GGA-PBE gives CaB3O3(OH)5·4H2O (space group P21/c, no. 14) an a-axis lattice constant of 8.356 angstrom, a cell parameter along the b axis of 12.271 angstrom, a lattice parameter c of 10.694 angstrom and a β angle of 113.61 degrees.

revPBE predicts that BiMn2O5 (space group Pbam, no. 55) (remark: in its own antiferromagnetic order) has a magnetic moment per atom of 0.00 μB per atom.

In experiments on FeAl (Pm-3m), the ordered moment is 0 μB (for Fe). r²SCAN0 predicts that B2 iron monoaluminide has a Fe spin moment of 2.95 μ_B.

Experimentally, AgNbO3 (Pbcm) has a = 5.546, b = 5.603, c = 15.636 Å (292 K, diffraction, on the paper's own axes). HSEsol predicts that orthorhombic silver niobium oxide (space group Pbcm, no. 57) has an a-axis lattice constant of 5.507 angstrom, a cell parameter along the b axis of 5.576 angstrom and a lattice parameter c of 15.439 angstrom.